Simulation summary

At the r2SCAN+rVV10 level, epsilon-indium(II) selenide shows a formation energy per atom of -0.7 eV atom⁻¹. Experimentally, InSe (R3m) has a formation enthalpy of -118 kJ/mol (at 298 K).